{"formula": "Li2CrO3", "sg": "C2/c", "xc": "r2SCAN+U", "maximum magnetic moment on an individual atom [μB]": 1.57, "μ_0M_s [T]": 0.00, "FM stabilisation energy against the most favourable competing order [meV per magnetic atom]": -2}
{"formula": "tetragonal lithium ruthenium silicide (Li3Ru5Si2)", "sg": "I4/mmm", "xc": "r2SCAN", "maximum magnetic moment on an individual atom [μB]": 1.15, "μ_0M_s [T]": 0.25, "Fermi-level spin polarization magnitude [%]": 17, "FM stabilisation energy against the most favourable competing order [meV per magnetic atom]": 4}
{"formula": "tetragonal cesium iron oxide (CsFeO2)", "sg": "I-42d", "xc": "r2SCAN+U", "maximum magnetic moment on an individual atom [μB]": 3.67, "μ_0M_s [T]": 0.00, "FM stabilisation energy against the most favourable competing order [meV per magnetic atom]": -343.7, "experiment": "CsFeO2 (Pbca): ordered moment = 3.9 μB (for Fe, neutron powder diffraction)"}
{"formula": "tetragonal manganese oxide (Mn4O3)", "sg": "P-42m", "xc": "r2SCAN", "maximum magnetic moment on an individual atom [μB]": 3.70, "μ_0M_s [T]": 0.00, "FM stabilisation energy against the most favourable competing order [meV per magnetic atom]": -382.1}
{"formula": "orthorhombic lithium nickel iron fluoride (Li2NiFe3F12)", "sg": "Cmm2", "xc": "r2SCAN+U", "remark": "the magnetic order is undecided", "maximum magnetic moment on an individual atom [μB]": 4.09, "μ_0M_s [T]": 0.00, "FM stabilisation energy against the most favourable competing order [meV per magnetic atom]": -35}
{"formula": "tetragonal Tl2MnGeTe4", "sg": "I-42m", "xc": "r2SCAN+rVV10", "maximum magnetic moment on an individual atom [μB]": 4.37, "μ_0M_s [T]": 0.00, "FM stabilisation energy against the most favourable competing order [meV per magnetic atom]": -22}
{"formula": "cubic sodium chromium telluride (NaCrTe2)", "sg": "Fd-3m", "xc": "r2SCAN", "maximum magnetic moment on an individual atom [μB]": 3.29, "μ_0M_s [T]": 0.34, "FM stabilisation energy against the most favourable competing order [meV per magnetic atom]": 35, "experiment": "NaCrTe2 (P-3m1): saturation moment per atom = 0.65 μB (single crystal, in a saturating field, 2 K, SQUID magnetometry)"}
{"formula": "monoclinic intermetallic Co3PdPtCu", "sg": "C2", "xc": "r2SCAN", "maximum magnetic moment on an individual atom [μB]": 2.11, "μ_0M_s [T]": 1.00, "Fermi-level spin polarization magnitude [%]": 59, "FM stabilisation energy against the most favourable competing order [meV per magnetic atom]": 93.6}